Simulation summary

Compound; Symmetry; Case; observed; Functional; Remark; Result
alpha-tin monoxide; -; P4/nmm before relaxation; bulk modulus = 35 GPa (powder, energy-dispersive X-ray diffraction under pressure); PBE+D3(BJ); -; bulk modulus 41 GPa
AlTaO4; P2/c; -; -; DFT (PBEsol); -; calculated smallest direct gap 3.843 eV
KNaFeF4; I4mm, tetragonal; pressure: 12 GPa; -; vdW-DF2; -; largest spin moment on one atom 3.454 μB
NiCu; Pm-3m, cubic; -; -; SevenNet-l3i5 (machine-learned potential); -; energy relative to the P4/mmm structure 24.83 meV/atom
AlMo; Cmmm, orthorhombic; in the unit cell of WMo; -; DFT (PBE); -; density of states within about 0.2 eV of the Fermi level 0.461 states/eV per atom
ZrPbSi3Ge5; P1, triclinic; -; -; DFT (PBEsol); -; volume 21.0 Å³ per atom
Zn3SeTe2; I-4m2, tetragonal; +1.2% [001] uniaxial strain; -; DFT (PBEsol); doubtful; static dielectric constant 11.4
sodium germanate; Cmc21, orthorhombic; +3% equibiaxial strain in (001); -; DFT (PBEsol); -; electron effective mass 0.42 electron masses
VTiN2; P-3m1, trigonal; -; -; DFT-LDA; -; magnetic moment 0.00 μB per atom
SnSi5Ge6; Pm, monoclinic; -; -; HSE06@PBE; -; calculated band gap 0.80 eV
Zn2Ga3AlO8; R-3m, rhombohedral; -; -; DFT (PBEsol); -; hole mass (harmonic mean over directions) 1.984 m_e
WMo3S8; Imm2, orthorhombic; +1.5% equibiaxial strain in (010); -; PBE+D3(BJ); -; volume 17.7 Å³ per atom
HfAu2; I4/mmm, tetragonal; pressure: 4 GPa; -; DFT (PBEsol); -; change in volume -2.127 %
GaAlB3N5; R3m, rhombohedral; -1.5% equibiaxial strain in (11-20); -; DFT (PBEsol); -; volume 7.7 Å³ per atom
antifluorite lithium sulfide; -; -; -; PBE+D4; -; "elastic constant C44 36.05 GPa; Poisson's ratio (Hill average) 0.182; longitudinal speed of sound in a polycrystal 7.296 km/s; transverse speed of sound in a polycrystal 4.549 km/s; elastic Debye temperature 606.0 K"
GaAlP2; P-4m2, tetragonal; +1.5% [100] uniaxial strain; -; DFT (PBE); -; "lattice constant c 5.465 Å; density 3.128 g/cm³; mean distance to the nearest neighbour 2.386 Å; shortest distance from Ga to its first shell of neighbours 2.390 Å; longest distance from Ga to its first shell of neighbours 2.402 Å"